crystal & space group & case & theory & remark & result & measured \\
\hline
tetragonal LuAg2 & I4/mmm, #139 & - & RPBE & - & a 3.723 angstrom; lattice parameter c 9.314 angstrom & a = 3.628, c = 9.113 Å (MoSi2 type) \\
Al/Ta co-substituted Pca2₁ Hf0.5Zr0.5O2 (Al on 6.25% of cation sites, Ta on 6.25% of cation sites) & - & (001) film, -2% epitaxial strain, one Hf14Zr14Al2Ta2O64 SQS supercell & DFT (LDA) & not checked against measurements & lattice constant a 5.089 angstrom; unit-cell parameter b 4.859 angstrom; lattice constant c 5.061 angstrom & - \\
h-BN-like AlN with 25% La substitution on the cation sublattice, layers constrained to be planar & - & stress-free, Al36La12N48 SQS supercell, one configuration & DFT (PBEsol) & not checked against measurements & lattice constant a 3.577 angstrom; lattice constant c 4.451 angstrom & - \\
Pca21-phase Hf0.5Zr0.5O2 doped with 6.25% La and 6.25% Y (cation-site basis) and containing 3.12% compensating O vacancies (O-site basis) & - & stress-free, Hf14Zr14La2Y2O62 SQS supercell, one configuration & r2SCAN+rVV10 & not checked against measurements & lattice constant a 5.273 angstrom; unit-cell parameter b 5.097 angstrom; lattice constant c 5.149 angstrom & - \\
wurtzite AlN with B on 8.33% of the cation sites, with the dopants filling adjacent basal planes in turn & - & stress-free, Al44B4N48 cell & r2SCAN+rVV10 & not checked against measurements & lattice constant a 3.071 angstrom; lattice constant c 4.903 angstrom & - \\
Sc/Nb co-substituted Pca2₁ ZrO2 (Sc on 12.5% of cation sites, Nb on 12.5% of cation sites) & - & stress-free, Zr24Sc4Nb4O64 SQS supercell, one configuration & DFT (PBEsol) & not checked against measurements & lattice constant a 5.236 angstrom; unit-cell parameter b 5.017 angstrom; lattice constant c 5.046 angstrom & - \\
wurtzite AlN with Li on 16.7% of the cation sites and P on 16.7% of the cation sites & - & stress-free, one quasi-random Al32Li8P8N48 cell & hybrid DFT (HSE06) & not checked against measurements & lattice constant a 3.094 angstrom; lattice constant c 4.917 angstrom & - \\
wurtzite-structure AlN with 4.17% of its cation sites occupied by La & - & stress-free, Al46La2N48 SQS supercell, one configuration & DFT (r2SCAN) & not checked against measurements & lattice constant a 3.142 angstrom; lattice constant c 5.037 angstrom & - \\
Gd-doped polar orthorhombic HfO2 (Pca2₁) with Gd on 6.25% of cation sites and charge-compensating vacancies on 1.56% of O sites & - & (001) film, 0% epitaxial strain, one Hf30Gd2O63 SQS supercell & DFT (r2SCAN) & not checked against measurements & lattice constant a 5.267 angstrom; unit-cell parameter b 5.049 angstrom; lattice constant c 5.092 angstrom & - \\
hexagonal Ni2SbTe2 & P6_3/mmc, #194 & - & DFT (r2SCAN) & without dispersion, so weakly bound layers or chains may lie too far apart & a 3.895 angstrom; lattice parameter c 16.510 angstrom & a = 3.903, c = 15.634 Å (diffraction) \\
cubic zinc-blende Al0.67Sc0.33N with 12.5% of the cations substituted by B & - & stress-free, Al26Sc16B6N48 SQS supercell, one configuration & DFT (PBEsol) & not checked against measurements & lattice constant a 4.459 angstrom & - \\
orthorhombic CuS2 & Pnnm, #58 & - & RPBE & - & a 4.7597 angstrom; b-axis lattice constant 5.9589 angstrom; lattice parameter c 3.691 angstrom & - \\
layered hexagonal (held flat) GaN with O on 6.25% of anion sites and compensating vacancies on 2.08% of cation sites & - & fully relaxed Ga47N45O3 supercell & DFT (r2SCAN) & not checked against measurements & lattice constant a 3.305 angstrom; lattice constant c 4.716 angstrom & - \\
orthorhombic NiSi & Pmmn, #59 & with lattice parameters ordered a < b & DFT (PBEsol) & - & a 2.9514 angstrom; b-axis lattice constant 3.276 angstrom; lattice parameter c 4.6738 angstrom & a = 3.027 Å (powder XRD, on the paper's own axes) \\
bulk fcc Pd & - & stress-free & r2SCAN+rVV10 & not checked against measurements & lattice constant a 3.899 Å & - \\
Hf-alloyed SrTiO3 perovskite with 1 Hf on the Ti sublattice per 4 formula units & - & (110) epitaxial film at a biaxial misfit strain of +2%, P1 phase, pseudocubic axes chosen so that a ≤ b & DFT (LDA) & not checked against measurements; for one orientation of the dopants & a 3.909 angstrom; b lattice parameter 3.913 angstrom; lattice parameter c 3.981 angstrom; V/f.u. 60.86 Å^3; average cation–anion–cation bond angle between linked octahedra 166.0 degrees; greatest deviation of any interaxial angle from 90° 2.1 degrees & - \\
wurtzite-structure AlN containing 8.33 at.% zinc and 8.33 at.% silicon relative to total cations & - & (0001) film, +1% epitaxial strain, one Al40Zn4Si4N48 SQS supercell & DFT (LDA) & not checked against measurements & lattice constant a 3.115 angstrom; lattice constant c 4.926 angstrom & - \\
(Zn, Ta) co-doped layered hexagonal GaN with 8.33% Zn and 4.17% Ta on the cation sites, layers held flat & - & stress-free, Ga42Zn4Ta2N48 SQS supercell, one configuration & DFT (r2SCAN) & not checked against measurements & lattice constant a 3.317 angstrom; lattice constant c 4.767 angstrom & - \\
NaCl-type AlN with Sc substituting 27.1% of the cations & - & stress-free, Al35Sc13N48 SQS supercell, one configuration & DFT (PBEsol) & - & lattice constant a 4.181 angstrom & - \\
GaN in the zinc blende structure with beryllium occupying 18.8% of the cation sites and compensating vacancies at 6.25% of the nitrogen sites & - & stress-free, Ga39Be9N45 SQS supercell, one configuration & DFT (LDA) & not checked against measurements & lattice constant a 4.396 angstrom & - \\
Ruddlesden-Popper Sr3Hf2O7 & - & (001) film at 0% biaxial strain, space group Cmc21, the ideal Ruddlesden-Popper cell's axes a ≤ b & r2SCAN+rVV10 & not checked against measurements & a 4.079 angstrom; b lattice parameter 4.079 angstrom; lattice parameter c 20.848 angstrom; V/f.u. 173.40 Å^3; average cation–anion–cation bond angle between linked octahedra 159.5 degrees & - \\
Ga-doped polar orthorhombic ZrO2 (Pca2₁) with Ga on 6.25% of cation sites and charge-compensating vacancies on 1.56% of O sites & - & (111) film, 0% epitaxial strain, one Zr30Ga2O63 SQS supercell & DFT (PBEsol) & not checked against measurements & lattice constant a 5.250 angstrom; unit-cell parameter b 5.039 angstrom; lattice constant c 5.060 angstrom & - \\
Al-doped polar orthorhombic Hf0.75Zr0.25O2 (Pca2₁) with Al on 12.5% of cation sites and charge-compensating vacancies on 3.12% of O sites & - & stress-free, Hf21Zr7Al4O62 SQS supercell, one configuration & DFT (PBEsol) & not checked against measurements & lattice constant a 5.251 angstrom; unit-cell parameter b 4.983 angstrom; lattice constant c 5.034 angstrom & - \\
wurtzite AlN with Zr on 12.5% of the cation sites and compensating vacancies on 4.17% of the cation sites & - & stress-free, one quasi-random Al40Zr6N48 cell & hybrid DFT (HSE06) & not checked against measurements & lattice constant a 3.185 angstrom; lattice constant c 4.959 angstrom & - \\